Simulation summary

monoclinic Ag-Cu compound Ag8Cu [C2/m, No. 12], biaxially strained by +3% in the (100) plane | r²SCAN | V/N 17.3 A^3/atom
ScP [P63/mmc], started as NiAs type | PET-OMAD-S (machine-learned potential) | V/N 18.8 A^3/atom; vs measured: ScP (Fm-3m): volume = 18.74 Å³/atom (diffraction)
monoclinic BeZnSi2As4 [C2, No. 5] | MACE-MPA-0 (machine-learned potential) | V/N 20.9 A^3/atom
monoclinic sodium lithium yttrium sulfide NaLi2Y3S6 [C2/m, No. 12] | r²SCAN | V/N 21.2 A^3/atom
SrRuO3 [Imma], -2% biaxial strain in the (010) plane | GGA-PBEsol | V/N 11.7 A^3/atom; vs measured: unstrained SrRuO3 (Pnma): volume = 12.08 Å³/atom (diffraction)
TaCoSi [R-3m] | HSE | V/N 15.0 A^3/atom
orthorhombic Fe-Co-Ni compound FeCo4Ni3 [Pmm2, No. 25] | r²SCAN | V/N 10.8 A^3/atom
rhombohedral gold silicide Au6Si [R-3m, No. 166] | r2SCAN+rVV10 | V/N 17.1 A^3/atom
monoclinic Cd3HgSSe3 [Pm, No. 6] | HSE | V/N 28.3 A^3/atom
triclinic C4H10N4Se2 [P-1, No. 2], under 4 GPa | PET-OMat-S+D3(BJ) (machine-learned potential) | V/N 8.6 A^3/atom
tetragonal Ta-Ir compound Ta4Ir [I4/m, No. 87] | vdW-DF2 | V/N 18.2 A^3/atom
monoclinic calcium uranium silicide CaUSi4 [Cm, No. 8] | GGA-PBEsol (remark: not the ground state) | V/N 18.4 A^3/atom